Q: What does AM05 give for LiZnBiF₆ (P3)?
A: The mean electronic relative permittivity is 3.053, the long-wavelength refractive index (mean over directions) is 1.747 and the birefringence (extraordinary less ordinary index) is 0.011.

Task: estimate the DFT (r2SCAN) result for Zn2SiGePAs3 (P1).
Answer: mean electronic relative permittivity 11.52 and long-wavelength refractive index (mean over directions) 3.394

Q: What does r2SCAN+D4 give for BaSr₃S₄ (Cmmm)?
A: The mean electronic relative permittivity is 4.316 and the long-wavelength refractive index (mean over directions) is 2.077.

Task: estimate the DFT (PBEsol) result for CsGaCl₃ (P1̄).
Answer: mean electronic relative permittivity 2.740 and long-wavelength refractive index (mean over directions) 1.655

Task: estimate the DFT (PBEsol) result for Na₂ZrCl₆ (I4/m).
Answer: mean electronic relative permittivity 2.994, long-wavelength refractive index (mean over directions) 1.730 and birefringence (extraordinary less ordinary index) 0.013

Task: estimate the DFT (PBEsol) result for Rb₆Cl₂IBr₃ (C2).
Answer: mean electronic relative permittivity 2.582 and long-wavelength refractive index (mean over directions) 1.607

Task: estimate the r2SCAN+D3(BJ)-ATM result for Sc2AlGaW2O12 (P-3).
Answer: mean electronic relative permittivity 5.035, long-wavelength refractive index (mean over directions) 2.244 and birefringence (extraordinary less ordinary index) -0.210

Q: What does DFT (PBEsol) give for K3RbSnGeAs4 (P1) (remark: doubtful)?
A: The mean electronic relative permittivity is 7.140 and the long-wavelength refractive index (mean over directions) is 2.672.

Q: What does DFT (PBEsol) give for wurtzite ZnTe (P6₃mc) (biaxially strained by -2.4% in the (101̄0) plane) (remark: doubtful)?
A: The mean electronic relative permittivity is 8.740 and the long-wavelength refractive index (mean over directions) is 2.956.
In experiments on unstrained ZnTe (zincblende, F-43m), the electronic permittivity is 7.3 and the refractive index is 2.7 (300 K).

Q: What does DFT (r2SCAN) give for Cs₂Na₂MgZnO₄ (C2)?
A: The mean electronic relative permittivity is 3.330 and the long-wavelength refractive index (mean over directions) is 1.825.

Task: estimate the DFT (r2SCAN) result for trirutile-type MgTa₂O₆ (biaxially strained by +1.5% in the (001) plane).
Answer: mean electronic relative permittivity 4.665, long-wavelength refractive index (mean over directions) 2.160 and birefringence (extraordinary less ordinary index) 0.089
In the lab, unstrained MgTa2O6 (P42/mnm) shows a refractive index of 2.18 (along c, direct focusing in a polarizing microscope).

Q: What does DFT (r2SCAN) give for KZn₂BO₃Br₂ (R32)?
A: The mean electronic relative permittivity is 2.558, the long-wavelength refractive index (mean over directions) is 1.599 and the birefringence (extraordinary less ordinary index) is 0.037.

Task: estimate the DFT (PBEsol) result for SrBi2S4 (Cmcm) (remark: doubtful).
Answer: mean electronic relative permittivity 11.51 and long-wavelength refractive index (mean over directions) 3.392

Q: What does DFT (PBEsol) give for Ca₄TiSiO₈ (Cmmm)?
A: The mean electronic relative permittivity is 4.510 and the long-wavelength refractive index (mean over directions) is 2.124.

Q: What does r2SCAN+D3(BJ) give for CuNbO₃ (C2/m) (biaxially strained by +1.6% in the (001) plane) (remark: doubtful)?
A: The mean electronic relative permittivity is 5.755 and the long-wavelength refractive index (mean over directions) is 2.399.

Q: What does HLE16 give for KMgCuSe2 (P2/c) (at 6 GPa)?
A: The mean electronic relative permittivity is 4.231 and the long-wavelength refractive index (mean over directions) is 2.057.